germanium selenide (GeSe) in Amm2, #38; HSE06 hybrid DFT; calculated band gap 0.00 eV [measured: GeSe (Pnma): band gap 1.0 eV (single crystal, optical absorption)]
In2Al2P3As in P3m1, #156, neutral In vacancy (V_In) (site 2 of 2), 32-atom cell, from the pure elements; SOGGA (remark: doubtful: it includes the strain energy of another functional's geometry); formation energy 3.98 eV
Fr2MgH4 in I4/mmm, neutral H vacancy (6-fold site), 35-atom cell, from the pure elements; r2SCAN meta-GGA; formation energy 1.15 eV
SrPt3Si2 in P6/mmm, #191, Sb atom occupying a Si lattice site (Sb_Si), 5.56% Sb; HSE06 hybrid DFT; electronic DOS in a window of about ±0.4 eV centered on the Fermi energy 0.371 states/eV per atom
Mn12Ge2SnSi in Fm-3, #202; HSE06 hybrid DFT; calculated band gap 0.00 eV
WNi2(1 1 0) in Immm, #71, 6.4 Å film; r2SCAN meta-GGA; E_surf 2.64 J/m2
MgSc3Au2 in P4/mmm, #123; DFT (PBEsol); bulk modulus K 76 GPa
ScGaAl6N8 in Pm, #6, neutral Al vacancy (V_Al) (site 5 of 6), 32-atom cell, from the pure elements; SevenNet-l3i5+D3(BJ) (machine-learned potential); formation energy 9.75 eV
Mg3TiCoRh3 in I212121, #24; r2SCAN meta-GGA; volume 14.2 Å^3/atom
AuNiBi in F-43m, #216, neutral antisite Au on the Bi sublattice (Au_Bi), 24-atom cell; LAK; electronic DOS in a window of about ±0.4 eV centered on the Fermi energy 0.570 states/eV per atom
Ni2AgSn4 in R-3m, #166; DFT (PBEsol); electronic DOS in a window of about ±0.4 eV centered on the Fermi energy 0.372 states/eV per atom
B3P2As in P3m1, (11-20) surface, 6.5 Å film; SCAN+rVV10; E_vac − E_VBM 5.87 eV
zinc perrhenate (ZnRe2O8) in P-3m1, #164, two-dimensional structure, 1 layer; HSE03; calculated band gap 5.29 eV
Y2PtSi3 in P6/mmm, Al substituting for Pt, 1 in 4; DFT (PBEsol); electronic DOS in a window of about ±0.4 eV centered on the Fermi energy 0.314 states/eV per atom
Ag2Al in C2/c; DFT (PBEsol); volume 16.1 Å^3/atom
WMo4S10 in Cm; rVV10; bulk modulus K 58 GPa